First-principles data

* Ti2Zr2Si3Ge (space group Pm), under biaxial strain of +2.4% in the (100) plane: GGA-PBE longest distance from Si to its first shell of neighbours 3.012 Å, strain normal to the (100) plane -1.743 %
* ZnMgO2 (space group R-3m), uniaxial [0001] strain of -1%: r²SCAN static dielectric constant 15.3
* B4 ZnO, uniaxial [1-100] strain of -1.6%: GGA-PBE lattice constant a 3.246 Å, lattice constant c 5.314 Å, density 5.509 g/cm³, mean distance to the nearest neighbour 1.995 Å, shortest distance from Zn to its first shell of neighbours 1.995 Å, longest distance from Zn to its first shell of neighbours 2.004 Å; vs experiment: unstrained ZnO (P63mc): a = 3.249 Å; unstrained ZnO (zincite, P63mc): density = 5.61 g/cm³
* AlSb (space group Cmcm): PET-OMat-S (machine-learned potential) shear modulus (Hill average) 10.60 GPa, Young's modulus (Hill average) 29.02 GPa, energy relative to the wurtzite structure 170.5 meV/atom; vs experiment: AlSb (F-43m): shear modulus = 33 GPa (polycrystal, 298 K); AlSb (zincblende, F-43m): Young's modulus = 79.4 GPa (isotropic polycrystal average)
* HfSe2 (space group P2_1/c): HSE06@PBE computed smallest direct gap 1.788 eV; vs experiment: HfSe2 (1T, P-3m1): smallest direct gap = 2.02 eV (reflectivity)
* ZrGa2BaO6 (space group P4/mmm): GGA-PBEsol hole mass (harmonic mean over directions) 1.122 m_e
* PdPtGeSi (space group Pm), at 5 GPa: PET-OMat-S (machine-learned potential) volume 15.5 Å³/atom
* In3GaCdZnO8 (space group R3m): r2SCAN+D3(BJ) elastic constant C33 247.2 GPa, elastic constant C44 51.75 GPa, Poisson's ratio (Hill average) 0.342, longitudinal speed of sound in a polycrystal 5.880 km/s, transverse speed of sound in a polycrystal 2.879 km/s, elastic Debye temperature 413.8 K
* rutile MgF2 (space group P42/mnm), at 10 GPa: HSE06@PBE computed band gap 9.99 eV; vs experiment: MgF2 (P42/mnm) at ambient pressure: band gap = 12.4 eV (reflectance)
* cuprite (Cu2O): MACE-MPA-0 (machine-learned potential) (remark: without LO-TO splitting) highest zone-center phonon frequency 596 cm-1; vs experiment: highest zone-centre phonon = 605 cm⁻¹ (cuprite, single crystal, infrared reflectance with Kramers-Kronig transformation)
* Nb3Sr2BaO9 (space group P4/mmm), +2.4% (110) biaxial strain, out-of-plane dimension fixed: GGA-PBE (remark: doubtful) energy relative to the unstrained cell 18.15 meV/atom
* Al3Ir (space group R-3m): LDA density of states within about 0.2 eV of the Fermi level 0.397 states/eV per atom
* L12 Ir3Ta (space group Pm-3m): PET-OMat-S (machine-learned potential) longitudinal speed of sound in a polycrystal 5.254 km/s, transverse speed of sound in a polycrystal 3.101 km/s, elastic Debye temperature 413.8 K
* cubic SnRb2I6, under biaxial strain of +2.4% in the (001) plane: GGA-PBE energy relative to the unstrained cell 1.341 meV/atom, mean in-plane stress, positive in tension 0.183 GPa
* CdCoF4 (space group Cmmm), no spin: GGA-PBEsol lattice constant a 6.790 Å, lattice constant b 6.810 Å, lattice constant c 3.285 Å, density 5.407 g/cm³, mean distance to the nearest neighbour 1.987 Å
* LiNb2O4 (space group Fd-3m): GGA-PBEsol density 5.552 g/cm³, mean distance to the nearest neighbour 1.947 Å, lattice constant a 8.501 Å, mean distance from the Nb site to its 6 nearest neighbours 2.099 Å
* P2O5 (space group Fdd2): r²SCAN lattice constant a 8.131 Å, lattice constant b 16.32 Å, lattice constant c 5.267 Å, density 2.698 g/cm³, mean distance to the nearest neighbour 1.499 Å; vs experiment: a = 8.115, b = 16.314, c = 5.265 Å (diffraction, on the paper's own axes), density = 2.737 g/cm³ (R (orthorhombic), 300 K, pycnometry)
* K2SbNbO6 (space group P4/mmm), under biaxial strain of -0.8% in the (001) plane: WC computed band gap 0.41 eV
* Hf3Si3N8 (space group C2): r²SCAN density 7.486 g/cm³, mean distance to the nearest neighbour 1.793 Å, lattice constant a 9.278 Å, lattice constant b 7.334 Å, lattice constant c 6.596 Å, β of the conventional cell 133.7 °
* AuRbSe (space group Cmcm), under biaxial strain of +0.8% in the (100) plane: GGA-PBEsol static dielectric constant 9.3
* Ag6AlSb (space group Pmm2): PET-OMAD-S (machine-learned potential) lowest optical phonon at the zone centre (negative if imaginary) 59.34 cm⁻¹
* FeMnO3 (space group R3c): WC (remark: not the ground state; doubtful: it includes the strain energy of another functional's geometry) formation energy -1.33 eV/atom
* Ti3SnPb2O9 (space group P-3m1): GGA-PBEsol elastic constant C13 125.4 GPa, elastic constant C33 320.4 GPa, elastic constant C44 94.68 GPa, Poisson's ratio (Hill average) 0.284, longitudinal speed of sound in a polycrystal 6.484 km/s, transverse speed of sound in a polycrystal 3.562 km/s
* AgCuPdSn (space group R3m): PBEsol+D3(BJ) density of states within about 0.2 eV of the Fermi level 0.340 states/eV per atom
* Pd2GeAl (space group C222), using the Pd2GeSi cell parameters: GGA-PBEsol mean distance to the nearest neighbour 2.500 Å, mean distance from the Al site to its 4 nearest neighbours 2.499 Å
* NbWReS6, sheet, +3.6% biaxial strain in its plane: HSE06@PBE computed band gap 1.12 eV
* MgHg2Te3 (space group I-4m2): GGA-PBEsol lattice constant a 4.609 Å, lattice constant c 19.31 Å, density 6.544 g/cm³, mean distance to the nearest neighbour 2.803 Å, shortest distance from Mg to its first shell of neighbours 2.788 Å, longest distance from Mg to its first shell of neighbours 2.788 Å
* NbTaC2 (space group P-6m2): GGA-PBE (remark: without LO-TO splitting) highest zone-center phonon frequency 670 cm-1
* Lu2Si2O7 (space group C2/m), +1% biaxial strain in the (010) plane: MACE-MPA-0 (machine-learned potential) volume 12.9 Å³/atom; vs experiment: unstrained Lu2Si2O7 (C2/m): volume = 12.51 Å³/atom (293 K, diffraction)
* Ge2SeTe, free-standing 2D crystal, uniaxial strain εyy = +1%, y in-plane and ⊥ shortest lattice vector: r2SCAN+rVV10 lattice constant a 4.018 Å, lattice constant b 4.395 Å, mean distance to the nearest neighbour 2.613 Å, height between the outermost atoms 8.758 Å, shortest distance from Te to its first shell of neighbours 2.763 Å, longest distance from Te to its first shell of neighbours 3.492 Å
* CrB2 (space group P6_3/mmc), using the WB2 cell parameters: MACE-MPA-0 (machine-learned potential) bulk modulus 81 GPa; vs experiment: unstrained CrB2 (P6/mmm): bulk modulus = 228 GPa
* Al5Sb4As (space group R3m): SevenNet-l3i5 (machine-learned potential) elastic constant C44 16.49 GPa